DFT results

Task: estimate the GGA-PBEsol result for NiSi2 (space group Fm-3m) (remark: without LO-TO splitting).
Answer: highest Γ-point phonon frequency 330 1/cm

Q: What does GGA-PBEsol give for Zn2SeS (space group P3m1) (under uniaxial strain of +1% in the [11-20] direction)?
A: The V/N is 20.8 Å³/atom.

Q: What does PET-OMAD-S (machine-learned potential) give for δ-WN (space group P-6m2)?
A: The V/N is 10.1 Å³/atom.
Measurements on it find a volume of 10.23 Å³/atom (diffraction).

Task: estimate the GGA-PBEsol result for Hf2VNi (space group P4/mmm).
Answer: V/N 16.1 Å³/atom